Computed values

## Ba2RuRhGe2 (P-4m2), -1% uniaxial strain parallel to [100]
DFT-PBEsol results
remark: without LO-TO splitting
ω_max(Γ): 262 1/cm

## La2FeAlO6 (I4/m), (001)-plane biaxial strain: +3%
DFT-r2SCAN results
remark: not the ground state; without LO-TO splitting
ω_max(Γ): 726 1/cm

## LaOBr (P4/nmm)
DFT-HSE06 results
remark: doubtful: it relaxed to a cell whose proportions differ from the given one's by over 8%; without LO-TO splitting
ω_max(Γ): 489 1/cm

## MgCd3SSe3 (R3m)
PET-OMat-S (machine-learned potential) results
remark: without LO-TO splitting
ω_max(Γ): 293 1/cm

## Be2Ge2BiSb3 (C2)
MACE-MPA-0 (machine-learned potential) results
remark: without LO-TO splitting
ω_max(Γ): 450 1/cm

## CO2 (R-3c)
HSE06+D3(BJ) results
remark: without LO-TO splitting
ω_max(Γ): 2444 1/cm
measured: CO2 (alpha-CO2 (cubic), Pa-3): highest zone-centre phonon 2344 cm⁻¹ (film, 65 K, infrared transmission spectroscopy)

## 6H-SiC (P6_3mc), (11-20)-plane biaxial strain: +3%
r2SCAN+D3(BJ) results
remark: without LO-TO splitting
ω_max(Γ): 899 1/cm
measured: unstrained SiC (3-layer polytype, F-43m): highest zone-centre phonon 795 cm⁻¹ (Raman)

## GaAlB3N5 (R3m), +1.5% biaxial strain in the (0001) plane
DFT-PBEsol results
remark: without LO-TO splitting
ω_max(Γ): 1209 1/cm